Simulation summary

triclinic InTeH (#1), In-site Zr (Zr_In) (site 2 of 2), 1 out of 8 by HSE06+D3(BJ) (remark: doubtful) => calculated width of the largest electronic gap close to EF 0.690 eV
rhombohedral Ga3Co4Mn (#166), Ga-site Ge (Ge_Ga) (14-fold site), 1 out of 12 by OFR2 => D(E) averaged from about 0.4 eV below to about 0.4 eV above EF 0.583 states/eV per atom, cell spin magnetic moment 20.49 μB, largest local spin magnetic moment μ_spin 3.073 μB
Pt13Ag3 (Amm2), Zn substituting for Ag (next to 1 Ag and 11 Pt), 1 in 6 by DFT-HSE06 => D(E) averaged from about 0.4 eV below to about 0.4 eV above EF 0.803 states/eV per atom
hexagonal SnIrZr (#190), Sn-site In (In_Sn), 1 out of 12 by rev-vdW-DF2 (remark: doubtful: it includes the strain energy of another functional's geometry) => substitutional energy -0.01 eV
orthorhombic ordered Cd0.5Hg0.5S0.5Se0.5 (#31), neutral S-on-Se antisite defect (S_Se), 32 atoms per supercell by DFT-HSE06 => mean radial displacement of the defect's first coordination shell (positive outward) -0.086 Å, maximum displacement of a host atom from its unrelaxed position 0.095 Å
triclinic PtBr2I2 (#2), neutral Br-site vacancy (V_Br) (site 2 of 2), 30 atoms per supercell by rVV10 => cell spin magnetic moment 1 μB, largest local spin magnetic moment μ_spin 0.302 μB
monoclinic PtZrSe2Te2 (#8) by HSEsol => D(E) averaged from about 0.2 eV below to about 0.2 eV above EF 0.078 states/eV per atom
tetragonal InPt8 (#139) by DFT-r2SCAN => formation energy -0.19 eV atom⁻¹
cubic PdSrP (#198), Pd-site In (In_Pd), 1 out of 8 by r²SCAN+rVV10 => D(E) averaged from about 0.4 eV below to about 0.4 eV above EF 0.378 states/eV per atom
cubic FeAc2LiO6 (#225), neutral Li-on-Fe antisite defect (Li_Fe), 40 atoms per supercell by DFT-HSE06 (remark: not the ground state; doubtful) => calculated width of the largest electronic gap close to EF 0.928 eV
tetragonal Pt6RhRu (#123), neutral Ru-site vacancy (V_Ru), 32-atom cell, chemical potentials of the pure elements by DFT-PBEsol => formation energy E_f 0.60 eV
orthorhombic Al2ZnCu2(1 0 0) surface (#59), film 8.1 angstroms in thickness by DFT-HSE06 (remark: doubtful: it includes the strain energy of another functional's geometry) => γ_surf 1.30 J/m2
tetragonal GaZnAu2Sr (#119) by DFT-r2SCAN => cell volume per atom 21.5 Å³ per atom
orthorhombic In6OsFe (#31) by DFT-HSE06 => median photon energy of the optical transitions 3.432 eV
rhombohedral Ni7Ti6(10-11) surface (#166), film 4.0 angstroms in thickness by DFT (LDA) => D(E) averaged from about 0.2 eV below to about 0.2 eV above EF 1.527 states/eV per atom
orthorhombic ZnSc2N (#63) by MACE-MPA-0 (machine-learned potential) => cell volume per atom 15.3 Å³ per atom
hexagonal CoNbP(10-10) surface (#189), film 20.8 angstroms in thickness by DFT-r2SCAN => D(E) averaged from about 0.2 eV below to about 0.2 eV above EF 0.902 states/eV per atom
monoclinic BiCdS2Cl (#12), Cl-site Te (Te_Cl), 1 out of 6 by BEEF-vdW => calculated E_gap (HOMO-LUMO) 0.198 eV
Ga4AlBAs4Sb2 (Cm) by optB88-vdW (remark: doubtful: it includes the strain energy of another functional's geometry) => formation energy -0.17 eV atom⁻¹
orthorhombic CdPb3SeTe3 (#38) by PET-OMat-S (machine-learned potential) => lowest q = 0 optical phonon frequency ν_opt (minus sign if imaginary) 25.59 1/cm
cubic Al2ScLa (#225), Sc-site Ti (Ti_Sc), 1 out of 8 by DFT-PBEsol => D(E) averaged from about 0.4 eV below to about 0.4 eV above EF 0.614 states/eV per atom
triclinic ordered AgAl0.25Ga0.75Te2 (#1) by DFT-r2SCAN => me* 0.11 mₑ
orthorhombic Ga6Fe6Y (#71) by DFT-PBEsol => D(E) averaged from about 0.4 eV below to about 0.4 eV above EF 0.581 states/eV per atom, spin polarization near the Fermi level -26.68 %, largest local spin magnetic moment μ_spin 1.897 μB [lab value: Ga6Fe6Y (alloy, I4/mmm): ordered moment = 1.68 μB (for Fe, 15 K, neutron powder diffraction)]
ScB4 (P4/mbm), (100) surface, 13.8 Å film by DFT-r2SCAN => D(E) averaged from about 0.2 eV below to about 0.2 eV above EF 0.185 states/eV per atom
orthorhombic Al2SSe2(0 1 0) surface (#44), film 11.3 angstroms in thickness by rMS-RPBEl => IP 6.36 eV
monoclinic Ga3In3P5As (#6), neutral As-on-Ga antisite defect (As_Ga) (site 2 of 3), 24 atoms per supercell by DFT (LDA) => cell spin magnetic moment 0.002 μB, largest local spin magnetic moment μ_spin 0.000 μB
monoclinic Sn2Ni3CuSb (#8), neutral Cu-site vacancy (V_Cu), 35 atoms per supercell by vdW-DF2 => D(E) averaged from about 0.4 eV below to about 0.4 eV above EF 0.474 states/eV per atom
La2AsTe (R-3m), neutral As vacancy, 28-atom cell by rMS-RPBEl => D(E) averaged from about 0.4 eV below to about 0.4 eV above EF 0.483 states/eV per atom
davemaoite (calcium metasilicate) (#221), Ca-site Rh (Rh_Ca), 1 out of 8 by MACE-MPA-0 (machine-learned potential) => substitutional energy 8.84 eV
tetragonal Ga4In3ZnBa2 (#115) by TM => D(E) averaged from about 0.4 eV below to about 0.4 eV above EF 0.326 states/eV per atom
monoclinic W3TaS7Se (#6) by rev-vdW-DF2 => D(E) averaged from about 0.4 eV below to about 0.4 eV above EF 0.274 states/eV per atom
orthorhombic CuCo5Pt2 (#65) by DFT-PBEsol => average bond length from Co to its 12 closest atoms 2.556 Å